Calculated properties

PBEsol+SOC predicts that HfZrC2 (#12) has an average DOS within approximately ±0.4 eV of the Fermi level of 0.152 states/eV per atom.

LDA predicts that ZrTiN2 (#164) (4 + 4 superlattice) has an average DOS within approximately ±0.4 eV of the Fermi level of 0.348 states/eV per atom.

r2SCAN predicts that TaNbC2 (#25) has an average DOS within approximately ±0.4 eV of the Fermi level of 0.716 states/eV per atom.

rSCAN gives Mn2RhCo (#225) an average DOS within approximately ±0.4 eV of the Fermi level of 0.778 states/eV per atom, a spin polarization P close to the Fermi level of 41.61 % and a largest local spin magnetic moment μ_spin of 3.472 Bohr magnetons.

revPBE gives Ru2Cu (#164) an average DOS within approximately ±0.4 eV of the Fermi level of 1.036 states/eV per atom.

LAK predicts that Zr2PdPtSi4 (#6) (1 + 1 superlattice) has an average DOS within approximately ±0.4 eV of the Fermi level of 0.294 states/eV per atom.

PBE gives Ti2GaC MAX phase (#194) an average DOS within approximately ±0.4 eV of the Fermi level of 0.377 states/eV per atom.

r2SCAN predicts that Ta2CuAgS4 (P3m1) (1 + 1 superlattice) has an average DOS within approximately ±0.4 eV of the Fermi level of 0.101 states/eV per atom.

PBE predicts that Mn2CuCoSnGe (P3m1) (2 + 2 superlattice) has an average DOS within approximately ±0.4 eV of the Fermi level of 0.674 states/eV per atom, a spin polarization P close to the Fermi level of -24.78 % and a largest local spin magnetic moment μ_spin of 3.336 Bohr magnetons.

In the lab, V (Im-3m) shows a plasma energy of 5.29 eV (from infrared Drude fit, optical). LDA predicts that V (Im-3m) has an average DOS within approximately ±0.4 eV of the Fermi level of 1.531 states/eV per atom, an intraband plasma frequency ωp (isotropic average) of 8.775 eV and a direction-averaged ρλ of 3.233 10⁻¹⁶ Ω m².

Experiment gives ZrFe2 (Fd-3m) an ordered moment of 2.11 μB (single crystal, for Fe, 4.2 K, polarized and unpolarized neutron diffraction). LDA (VWN) predicts that MgCu2-type ZrFe2 has an average DOS within approximately ±0.4 eV of the Fermi level of 1.082 states/eV per atom, a spin polarization P close to the Fermi level of -15.56 % and a largest local spin magnetic moment μ_spin of 1.572 Bohr magnetons.

PBEsol gives Ru2Co3Ni3 (P-4m2) an average DOS within approximately ±0.4 eV of the Fermi level of 1.397 states/eV per atom, a spin polarization P close to the Fermi level of -17.21 % and a largest local spin magnetic moment μ_spin of 1.721 Bohr magnetons.

r2SCAN predicts that TiSiGe2 (#115) (1 + 1 superlattice) has an average DOS within approximately ±0.4 eV of the Fermi level of 0.389 states/eV per atom.

r2SCAN gives Co2NiCu (P2/m) an average DOS within approximately ±0.4 eV of the Fermi level of 0.906 states/eV per atom, a spin polarization P close to the Fermi level of -70.15 % and a largest local spin magnetic moment μ_spin of 1.908 Bohr magnetons.

r2SCAN gives Be2YNbSiGe (P3m1) (1 + 1 superlattice) an average DOS within approximately ±0.4 eV of the Fermi level of 0.225 states/eV per atom.

GFN1-xTB (tight binding) gives NbMoS4 (P-6m2) an average DOS within approximately ±0.4 eV of the Fermi level of 0.468 states/eV per atom.